Calculated properties

- Pb3CdSeTe3 (Amm2): GFN1-xTB (tight binding) volume 28.9 Å³ per atom
- MnZnOS (P3m1), -2.25% uniaxial strain along [0001], other dimensions held: PBE largest spin moment on one atom 4.415 μB, energy relative to the unstrained cell 3.794 meV/atom, uniaxial stress, positive in tension -3.055 GPa
- HfWCN (R3m): MACE-MPA-0 (machine-learned potential) elastic constant C44 143.9 GPa, Poisson's ratio (Hill average) 0.319, longitudinal speed of sound in a polycrystal 5.453 km/s, transverse speed of sound in a polycrystal 2.809 km/s, elastic Debye temperature 420.5 K
- ordered SrZr0.5Ti0.5O3 (Pmm2), at 8 GPa: WC calculated band gap 2.30 eV
- gahnite (zinc aluminate), +1.5% biaxial strain in the (001) plane: PBE (remark: without LO-TO splitting) top optical phonon 725 cm⁻¹ [lab value: unstrained ZnAl2O4 (Fd-3m): highest zone-centre phonon = 758 cm⁻¹ (single crystal, Raman)]
- GaBP2 (R3m), +1% biaxial strain in the (0001) plane: PBE lattice constant a 3.581 Å, lattice constant c 17.68 Å, density 3.616 g/cm³, mean distance to the nearest neighbour 2.091 Å, shortest distance from Ga to its first shell of neighbours 2.278 Å, longest distance from Ga to its first shell of neighbours 2.361 Å
- iron(II) telluride (F-43m): LAK (remark: not the ground state; doubtful: it includes the strain energy of another functional's geometry) energy relative to the P63/mmc structure -8.46 meV/atom
- In2TeS (Ima2): optB88-vdW energy of formation -0.42 eV per atom
- cubic perovskite cesium cadmium bromide: r²SCAN (remark: doubtful) hole mass (harmonic mean over directions) 1.312 m_e
- Mn2CoPd (P4/mmm): SevenNet-l3i5 (machine-learned potential) lowest optical phonon at the zone centre (negative if imaginary) 124.0 cm⁻¹
- WGeSi (I4mm): PBE volume 14.6 Å³ per atom
- ordered InTe0.5Se0.5 (R3m): LDA bulk modulus 33 GPa
- ordered In0.6Al0.4P (I-4m2), -2% biaxial strain in the (001) plane: r2SCAN+D4 hole mass (harmonic mean over directions) 0.276 m_e
- Cu2Sb2Se5, nanosheet, +1% biaxial strain in its plane: PBE mean distance to the nearest neighbour 2.696 Å, height between the outermost atoms 12.47 Å, shortest distance from Cu to its first shell of neighbours 2.617 Å, longest distance from Cu to its first shell of neighbours 2.673 Å
- K3VF7 (P4/mbm): PBE+U volume 16.9 Å³ per atom
- CuHfN2 (P3m1), -3% uniaxial strain along [0001]: PET-MAD-S 1.6 (machine-learned potential) volume 11.4 Å³ per atom
- tin dioxide (P6_3mc): PBE+D3 volume 13.1 Å³ per atom [lab value: SnO2 (P42/mnm): volume = 11.97 Å³/atom (diffraction)]
- Ti4In2SiO (P-3m1): PBE (remark: doubtful: it includes the strain energy of another functional's geometry) energy of formation -0.74 eV per atom
- ordered In0.125Ga0.75Al0.125N (Pm): GFN1-xTB (tight binding) volume 13.4 Å³ per atom
- LiC6 (P6/mmm), -1.5% biaxial strain in the (0001) plane: GFN1-xTB (tight binding) density of states within about 0.2 eV of the Fermi level 0.182 states/eV per atom, energy relative to the unstrained cell 14.42 meV/atom, mean in-plane stress, positive in tension -18.72 GPa
- L10 PdFe: PBE (remark: without LO-TO splitting) top optical phonon 234 cm⁻¹
- rhombohedral BiAlO3 (R3c): PBE energy of formation -2.05 eV per atom
- ordered In0.6Ga0.4Sb (R3m), +1.5% biaxial strain in the (0001) plane: MACE-MPA-0 (machine-learned potential) energy relative to the unstrained cell 4.184 meV/atom, mean in-plane stress, positive in tension 1.300 GPa
- TiSi2O6 (C2), +0.8% uniaxial strain along [010]: PBEsol hole mass (harmonic mean over directions) 2.696 m_e